First-principles data

## CuNi3O7 (space group Cm)
HSE06 results
V/N: 13.1 A^3/atom

## LaO₄Pa (space group I4₁/amd)
r²SCAN results
E_f: -3.97 eV per atom

## CaO₅WZn (space group C2/m)
r2SCANh results
calculated minimum vertical gap between the valence and conduction bands: 4.34 eV
calculated band gap including spin-orbit coupling: 4.32 eV
density: 4.55 g/cm3
formation energy with respect to competing phases: 149 meV/atom

## Co₂MoZn (space group Fm3̄m)
r²SCAN results
V/N: 12.3 A^3/atom

## Cd₂GeN₄Sn (space group Pc)
HSE06 results
calculated band gap: 1.48 eV

## CoMn3MoN5 (space group Cmc21)
r²SCAN results
maximum local magnetic moment: 3.38 μ_B
magnetisation μ0M: 0.00 T
absolute spin polarisation at the Fermi level: 0.00 %
magnetic energy difference ΔE = E_other − EFM (lowest-energy other order): -121 meV per magnetic atom

## Bi₂O₇Sn₂ (space group P2₁2₁2₁)
r²SCAN results
E_f: -1.63 eV per atom

## LuNpO4 (space group R-3m)
r²SCAN results
maximum local magnetic moment: 1.81 μ_B
magnetisation μ0M: 0.31 T
magnetic energy difference ΔE = E_other − EFM (lowest-energy other order): 3.4 meV per magnetic atom

## (021) Al₄W surface (space group Cm)
the study of adsorption in HSE06 (starting from r2SCAN's structures) results
DFT-HSE06 adsorption energy of atomic oxygen: -2.07 eV

## Ca₅In₂Te₆ (space group R3̄m)
r²SCAN results
net magnetic moment μ: 0.00 Bohr magnetons per atom

## Li2BaBi4O12 (space group C2/m)
r2SCAN+rVV10 results
formation energy with respect to competing phases: 21 meV/atom

## PbVO3 (space group P4mm)
r2SCAN+rVV10 results
V/N: 13.2 A^3/atom
observed: volume 13.49 Å³/atom (293 K, diffraction)